In2Se3 (P-3m1) | r2SCAN+rVV10 | volume 25.9 Å3/atom; vs experiment: In2Se3 (R-3m): volume = 27.85 Å³/atom (diffraction)
LiAu3Hf2O6 (C2/m) | r²SCAN | formation energy per atom -2.14 eV atom⁻¹
As2Te (P-3m1) | r2SCAN+rVV10 | incompressibility 41 GPa
Cu24Al7Sb(2 1 1) surface (Pm-3m) | r²SCAN | surface energy 1.51 J/m^2
Li2GaRhTi2O8 (P212121) | r²SCAN | magnetic moment 0.00 μB per atom
AlOF (Pnma) | HSE | calculated band gap 7.32 eV
LaPaO4 (I41/a) | HSE | calculated band gap 4.90 eV
BaLaCu4 (P6/mmm) | r²SCAN | magnetic moment 0.00 μB per atom
In9Sn7PTe15 (R-3m) | r2SCAN+rVV10 | formation energy per atom -0.30 eV atom⁻¹
BeCN2 (Cmc21), neutral Be vacancy | r²SCAN | total magnetic moment change ΔM upon vacancy formation 2 μB
Pb3MgS4 (R-3m) | r2SCAN+rVV10 | volume 24.0 Å3/atom
Sc2VO5 (P21/m) | r2SCAN+U | rigidity modulus 61 GPa | tensile modulus 162 GPa
Re2Ga3(0 0 1) surface (I4/mmm), slab: large | RPBE | E_ads(H) from RPBE 0.34 eV
CrFe2(10-11) surface (P-3m1) | r²SCAN | work function 4.06 eV
Cu4Mg8Al3GeSe16 (P-42m) | r2SCANh | bandgap calculated with spin–orbit coupling (SOC) 0.82 eV | density 4.01 g/cm³ | decomposition energy ΔEd (compound minus competing phases) 42 meV atom⁻¹
BaBiO3 (Pnnm) | r²SCAN (remark: with most of the surface rearranged) | mean specific surface energy of the Wulff polyhedron 0.45 J/m^2 | area fraction of the dominant facet family in the Wulff shape 53 % | flatness of the equilibrium crystal habit 1.09 | particle elongation (Gibbs–Wulff construction) 1.01 | sphericity (Wulff construction) 0.86 | nanoparticle formation energy (size 5 nm) -1.856 eV atom⁻¹